DFT results

Compound; Space group; System; Functional; Remark; top zone-centre optical mode [1/cm]; lab value
ScMn2CrN; P4/mmm, No. 123; -; PET-OMat-S (machine-learned potential); without LO-TO splitting; 612; -
fluorite-type CoSi2; Fm-3m; -; PBE; without LO-TO splitting; 332; -
Ga5InP3As3; Pm, No. 6; -; GFN1-xTB (tight binding); without LO-TO splitting; 344; -
ZnTl2SiS4; C2/m, No. 12; -; MACE-MPA-0 (machine-learned potential); without LO-TO splitting; 369; -
Al2PAs; P3m1; on the lattice of Ga2PAs; PBE; without LO-TO splitting; 401; -
K8SeS3; Pm-3m; -; MACE-MPA-0+D3(BJ) (machine-learned potential); without LO-TO splitting; 180; -
Mn2Cu2AsSb; P4mm, No. 99; -; PET-OMat-S (machine-learned potential); "not the ground state; without LO-TO splitting"; 269; -
HgCdSSe; P3m1, No. 156; -; Stillinger-Weber (force field); without LO-TO splitting; 344; -
ZrHfCN; P4/mmm, No. 123; at 4.5 GPa; r2SCAN; without LO-TO splitting; 556; -
ZrGeSi2O8; Cmm2, No. 35; -; rigid-ion Morse (force field); without LO-TO splitting; 1025; -
CoRuTaTi; P4mm, No. 99; -; PET-OMat-S (machine-learned potential); without LO-TO splitting; 282; -
Sr2MgWO6; I4/m; -1% biaxial strain in the (001) plane; PBE; without LO-TO splitting; 820; unstrained Sr2MgWO6 (I4/m): highest zone-centre phonon = 857 cm⁻¹ (powder, Raman)
SnGe2O6; C2/c, No. 15; (001) biaxial strain, ε = +0.5%; rigid-ion Morse (force field); without LO-TO splitting; 1026; -
GaSb; -; -; PBEsol; without LO-TO splitting; 222; highest zone-centre phonon = 226 cm⁻¹ (by Raman scattering, on a bulk sample)
AlYN2; P3m1, No. 156; with the lattice vectors of InAlN2; PBEsol; without LO-TO splitting; 782; -
BaSe3; P-42_1m, No. 113; (001) biaxial strain, ε = +2.25%; r2SCAN; without LO-TO splitting; 248; -